First-principles data

## C24H16F4I2N2 (P-1, No. 2), +1.2% [010] uniaxial strain
rVV10 results
lattice parameter a: 6.115 angstrom
lattice constant b: 9.233 angstrom
c: 10.81 angstrom
theoretical density: 2.036 g cm⁻³
average nearest-neighbor distance ⟨dNN⟩: 1.244 angstrom
distance from carbon to the closest atom in its first coordination shell: 1.088 angstrom
experiment: C24H16F4I2N2 (P-1): a = 6.899, b = 9.007, c = 10.535 Å (single crystal, 173 K, single-crystal X-ray diffraction, on the paper's own axes)

## intermetallic Ca4CdSn2 (R-3m, No. 166), at p = 6 GPa
DFT (r2SCAN) results
lattice parameter a: 5.154 angstrom
c: 25.12 angstrom
theoretical density: 4.397 g cm⁻³
average nearest-neighbor distance ⟨dNN⟩: 3.116 angstrom
distance from tin to the closest atom in its first coordination shell: 3.092 angstrom
longest center-to-vertex distance in the Sn coordination polyhedron: 3.212 angstrom

## K2Na2PoS (P4/nmm, No. 129)
hybrid DFT (HSE06) results
V/N: 31.7 A^3/atom

## intermetallic Ta5Mn4Ir (P4/mmm, No. 123)
PET-OMat-S (machine-learned potential) results
V/N: 14.7 A^3/atom

## AuSn2Sb3 (Cm), Cm order
PET-OMat-S (machine-learned potential) results
polycrystalline transverse sound velocity: 1.365 km/s
Debye temperature from elastic constants: 139.8 K

## MgMnCoPt (F-43m)
PBEsol+DMFT results
largest screened d-shell local moment in the paramagnetic phase: 3.621 Bohr magnetons
largest instantaneous d-shell magnetic moment: 3.760 Bohr magnetons

## intermetallic Mo3Al2 (P4/mbm, No. 127)
DFT (r2SCAN) results
theoretical density: 7.466 g cm⁻³
average nearest-neighbor distance ⟨dNN⟩: 2.531 angstrom
lattice parameter a: 6.742 angstrom
c: 3.345 angstrom
average distance from the Al site to its first coordination shell: 2.473 angstrom

## intermetallic Pt2Al3 (P-3m1, No. 164), uniaxial strain ∥ [11-20]: +2%, transverse dimensions constant
DFT (r2SCAN) results
average nearest-neighbor distance ⟨dNN⟩: 2.516 angstrom
distance from platinum to the closest atom in its first coordination shell: 2.500 angstrom
longest center-to-vertex distance in the Pt coordination polyhedron: 3.007 angstrom